Calculated properties

Crystal & Space group & Method & Enthalpy of formation [eV/atom] & observed \\
\hline
InSnSbSe & R3m & r2SCAN+rVV10 & -0.23 & - \\
LiRu2Ga3 & Cmmm & r2SCAN & -0.39 & - \\
C10H12Br2O2 & P-1 & r2SCAN+rVV10 & -0.19 & - \\
6R-CaGe$_2$ & - & r2SCAN & -0.56 & - \\
Ru$_2$GaGe & Fm$\bar{3}$m & r2SCAN & -0.30 & - \\
L12-ordered NiPd$_3$ & - & r2SCAN & 0.03 & - \\
La$_2$Zn$_2$Al & Cmmm & r2SCAN & -0.38 & - \\
Zn$_3$PAt$_3$ & Pm & r2SCAN+rVV10 & -0.39 & - \\
Ba$_3$InSn$_2$O$_9$ & P$\bar{3}$m1 & r2SCAN & -2.32 & - \\
K$_4$NpO$_5$ & P$\bar{1}$ & r2SCAN+U & -2.35 & - \\
Li$_2$Ga & Cmcm & r2SCAN & -0.32 & formation enthalpy -73.8 kJ/mol (by direct reaction calorimetry) \\
Y2Cu3InGa4 & P-4m2 & r2SCAN & -0.49 & - \\
Fr$_2$Cd$_2$Te$_3$ & C2/m & r2SCAN+rVV10 & -0.86 & - \\
Pd5AgBi & P4/mmm & r2SCAN & -0.12 & - \\
Na$_2$TlNpBr$_6$ & R3 & r2SCAN+U & -1.69 & - \\
Ti$_4$GeTe$_8$ & R3m & r2SCAN+rVV10 & -0.70 & - \\